Q: What does r²SCAN give for trigonal Rb3AmV2O8 (P-3m1, no. 164)?
A: The calculated band gap Eg is 0.6 eV.

Task: estimate the HSE result for tetragonal C5H12N8O8 (I-4, no. 82).
Answer: calculated band gap Eg 5.1 eV

Q: What does HSE give for cubic Cs4CaMn3Cl12 (Im-3m, no. 229)?
A: The calculated band gap Eg is 5.5 eV.

Q: What does HSE give for K3Pm2SmO6 (C2/m) (remark: 4f levels left out)?
A: The calculated band gap Eg is 5.2 eV.

Task: estimate the r²SCAN result for Rh2CuIn (P4/mmm).
Answer: calculated band gap Eg 0.0 eV

Q: What does GW (G0W0@r2SCAN) give for hexagonal ordered W0.25Mo0.75S2 (P-6m2, no. 187)?
A: The calculated band gap Eg is 1.4 eV.

Q: What does HSE give for orthorhombic Cs2HgGaI3 (Immm, no. 71)?
A: The calculated band gap Eg is 0.2 eV.

Task: estimate the HSE result for orthorhombic Ba2ZnScSe5 (Cmc21, no. 36).
Answer: calculated band gap Eg 0.0 eV

Q: What does HSE give for trigonal CsMo3O8 (P-3m1, no. 164)?
A: The calculated band gap Eg is 2.2 eV.

Q: What does r²SCAN give for Ba3Mg4Ag4 (Immm)?
A: The calculated band gap Eg is 0.0 eV.

Task: estimate the r²SCAN result for triclinic Ag3Al7 (P-1, no. 2).
Answer: calculated band gap Eg 0.0 eV

Task: estimate the HSE result for rhombohedral cesium lead trifluoride (CsPbF3) (R3c, no. 161).
Answer: calculated band gap Eg 4.8 eV

Q: What does HSE give for trigonal triniobium octachloride (Nb3Cl8) (P-3m1, no. 164)?
A: The calculated band gap Eg is 1.1 eV.
As measured, it has an optical gap of 1.12 eV (100 nm, optical absorption peak).

Task: estimate the HSE result for tetragonal Rb2LiPdF6 (I4/mmm, no. 139).
Answer: calculated band gap Eg 2.8 eV

Task: estimate the HSE result for monoclinic KAgInF6 (C2, no. 5).
Answer: calculated band gap Eg 2.8 eV

Q: What does HSE give for cubic Tb3Cu3Sb4 (I-43d, no. 220) (remark: 4f levels left out)?
A: The calculated band gap Eg is 0.6 eV.

Q: What does HSE give for triclinic C12H13N3O3 (P-1, no. 2)?
A: The calculated band gap Eg is 2.3 eV.

Task: estimate the HSE result for monoclinic PuHCl6 (C2/c, no. 15).
Answer: calculated band gap Eg 2.1 eV

Task: estimate the r2SCAN+rVV10 result for monoclinic AgPdCl3 (C2/m, no. 12).
Answer: calculated band gap Eg 0.8 eV

Task: estimate the HSE result for cubic Tl4HgPu3O12 (Im-3m, no. 229).
Answer: calculated band gap Eg 1.3 eV

Task: estimate the HSE result for MnI2·2H2O (C2/m).
Answer: calculated band gap Eg 4.3 eV

Task: estimate the r²SCAN result for rhombohedral Li7NpS6 (R3, no. 146).
Answer: calculated band gap Eg 0.9 eV

Q: What does r²SCAN give for orthorhombic BaSn4Bi (Immm, no. 71)?
A: The calculated band gap Eg is 0.0 eV.

Q: What does HSE give for Ac2MnSnO6 (C2/m)?
A: The calculated band gap Eg is 3.0 eV.

Q: What does r²SCAN give for Tl2PbCu(NO2)6 (Fmmm)?
A: The calculated band gap Eg is 0.4 eV.

Q: What does r²SCAN give for monoclinic Y2Pd3Zn5 (C2/c, no. 15)?
A: The calculated band gap Eg is 0.0 eV.

Q: What does GW (G0W0@r2SCAN) give for AgPS3 (C2/m)?
A: The calculated band gap Eg is 2.7 eV.

Task: estimate the HSE result for monoclinic Li3Sc2(PO4)3 (P21/c, no. 14).
Answer: calculated band gap Eg 7.0 eV

Q: What does HSE give for cubic CuMnCr4Se8 (F-43m, no. 216)?
A: The calculated band gap Eg is 0.0 eV.

Q: What does HSE give for monoclinic Sr2ScOsO6 (P21/c, no. 14)?
A: The calculated band gap Eg is 1.8 eV.

Task: estimate the r²SCAN result for monoclinic Sc3In7 (C2/m, no. 12).
Answer: calculated band gap Eg 0.0 eV

Q: What does HSE give for triclinic C12H14N2O6P2Zn (P-1, no. 2)?
A: The calculated band gap Eg is 4.0 eV.